Within r2SCAN, Nb₁₀C₇ (C2/m) is found to have a formation energy from the elements of -0.6 eV atom⁻¹.
Within r²SCAN+U+rVV10, YBiCo₂Se₅ (P2₁/m) is found to have a maximum local moment m_max of 2.50 μB, a μ0M of 0.00 T and an E(lowest non-FM order) − E(FM) of -71 meV per magnetic atom.
Fe₅AlMo₂O₁₂ (R3) was studied in r²SCAN+U, where its formation energy from the elements equals -1.9 eV atom⁻¹.
In the lab, CsGeI3 (R3m) shows a band gap of 1.6 eV. rhombohedral CsGeI₃ was studied in HSE06, where its calculated electronic band gap equals 1.4 eV.
Ag₉Cu₃Au₄Te₆S₂ (R3) (treated as non-magnetic) was studied in r²SCAN+rVV10, where its calculated direct gap Eg^dir equals 0.81 eV.
Within r2SCAN, YPaO₄ (P4/mmm) is found to have a formation energy from the elements of -4.0 eV atom⁻¹.
Within r2SCAN, SrMg₂O₃ (Pmm2) is found to have a ρ_calc of 4.02 g/cm^3, a decomposition energy (negative if stable) of 143 meV per atom and a cohesive energy of 5.12 eV atom⁻¹.
Be₄CN₄ (P4̄3m) was studied in r2SCAN, where its average volume per atom equals 6 Å3/atom.
Within r2SCAN, NbMn₂GaC₂ (P6₃/mmc) is found to have a formation energy from the elements of -0.3 eV atom⁻¹.
HfMo₂O₆ (R32) was studied in r2SCAN, where its formation energy from the elements equals -2.4 eV atom⁻¹.
K₂TlBi₂F₁₀ (P4/mbm) was studied in r2SCAN, where its calculated electronic band gap equals 1.7 eV.
Experiment gives FeTa2O6 (P42/mnm) a density of 7.9 g/cm³ (tapiolite, 298 K). Within r²SCAN+U+rVV10, FeTa₂O₆ (P4₂/mnm) is found to have a ρ_calc of 8.21 g/cm^3 and a decomposition energy (negative if stable) of -48 meV per atom.